formula & space group & case & experiment & functional & remark & total (electronic + ionic) dielectric constant \\
\hline
RbI & P6$_3$/mmc & P = 1 GPa, initial space group P63/mmc & RbI (NaCl structure, Fm-3m) at ambient pressure: static permittivity 5 (350 K) & DFT-PBE & - & 5.0 \\
Al2S3 & Cc & on the lattice of Ga2S3 & - & DFT-PBEsol & - & 9.2 \\
wurtzite AlAs & P63mc & - & AlAs (zincblende, F-43m): static permittivity 10.1 (298 K) & DFT-PBEsol & - & 11.5 \\
Cd$_3$Na$_2$Te$_4$ & P$\bar{4}$3m & - & - & DFT-PBEsol & doubtful & 10.9 \\
KAsF6 & R-3 & - & - & DFT-PBEsol & - & 6.2 \\
AlGaO$_3$ & R3c & - & - & DFT-PBE & - & 13.4 \\
CoVSi & F$\bar{4}$3m & +1% uniaxial strain parallel to [001] & - & DFT-PBE & doubtful & 43.7 \\
Cu3TaSe4 & P-43m & - & - & DFT-PBEsol & - & 7.7 \\
tetragonal TiPbO$_3$ & P4mm & - & static permittivity 200 (ceramic, approximate) & DFT-r2SCAN & - & 39.8 \\
wurtzite BeO & P6$_3$mc & +3% uniaxial strain parallel to [0001] & unstrained BeO (P63mc): static permittivity 6.7 (at 1 GHz) & DFT-PBEsol & - & 7.3 \\
wurtzite MgTe & P6$_3$mc & - & static permittivity 6.1 (β, wurtzite) & DFT-PBE & - & 8.0 \\
orthorhombic ZnSiN$_2$ & Pna2$_1$ & - & - & DFT-PBE & - & 10.2 \\
Al3PAs2 & I-4m2 & - & - & DFT-PBE & - & 11.2 \\
zinc-blende BSb & - & - & - & DFT-PBEsol & - & 12.0 \\
Li$_5$NCl$_2$ & R$\bar{3}$m & -0.75% uniaxial strain parallel to [1$\bar{1}$00] & - & DFT-r2SCAN & - & 9.6 \\
GaN & - & - & static permittivity 9.9 (2H) & DFT-r2SCAN & - & 9.9 \\
AlN & P$\bar{6}$m2 & - & AlN (wurtzite, P63mc): static permittivity 9.14 (300 K, reflectivity) & DFT-r2SCAN & - & 30.2 \\
TiSiC$_2$ & R3m & - & - & DFT-PBEsol & - & 20.0 \\
Ag2HgI4 & I-4 & +2.4% biaxial strain in the (001) plane & - & DFT-PBEsol & doubtful & 9.1 \\
WSeTe & P$\bar{6}$m2 & - & - & PBE+D3(BJ) & doubtful & 16.2 \\
ordered Cd$_{0.75}$Zn$_{0.25}$Te & P$\bar{4}$3m & - & - & DFT-PBE & doubtful & 13.3 \\
HfO$_2$ & P4$_2$/nmc & 4 GPa & HfO2 (phase not stated) at ambient pressure: static permittivity 25 (298 K) & DFT-PBE & doubtful & 78.2 \\
tetragonal GeO$_2$ & - & +1% isotropic strain within the (001) plane & unstrained GeO2 (P42/mnm): static permittivity 14.5 (single crystal, in the basal plane, infrared reflectance) & DFT-PBEsol & - & 14.8 \\
3R-AlCuO$_2$ & - & - & static permittivity 5.5 (single crystal, along c, polarized infrared reflectance) & DFT-PBEsol & - & 9.5 \\